Task: estimate the DFT (LDA) result for trigonal TiAsCl [P3m1] (remark: doubtful).
Answer: average electron effective mass 0.92 m₀

Task: estimate the DFT (r2SCAN) result for monoclinic ordered Rb₀.₅K₀.₅H₂N [Pm] (+1.5% [100] uniaxial strain).
Answer: average electron effective mass 0.44 m₀

Q: What does DFT (r2SCAN) give for orthorhombic Ga₅AlP₆ [C222] (biaxially strained by +2.4% in the (001) plane)?
A: The average electron effective mass is 0.31 m₀.

Task: estimate the GLLB-SC result for rhombohedral ordered Na₀.₅Li₀.₅Ta₀.₅Nb₀.₅O₃ [R3].
Answer: average electron effective mass 1.69 m₀

Q: What does DFT (r2SCAN) give for antifluorite K2Se [Fm-3m]?
A: The average electron effective mass is 0.34 m₀.

Task: estimate the DFT (PBEsol) result for tetragonal YSc₂InN₄ [I4̄m2].
Answer: average electron effective mass 0.28 m₀

Task: estimate the PBE+D3(BJ) result for rhombohedral IGZO [R3m] (-2% [112̄0] uniaxial strain).
Answer: average electron effective mass 0.20 m₀
In the lab, unstrained InGaZnO4 (R-3m) shows an electron mass of 0.2 m_e (Seebeck coefficient against carrier density).

Task: estimate the DFT (PBE) result for orthorhombic tantalum pentoxide [Cmmm] (biaxially strained by +2% in the (100) plane) (remark: doubtful).
Answer: average electron effective mass 0.59 m₀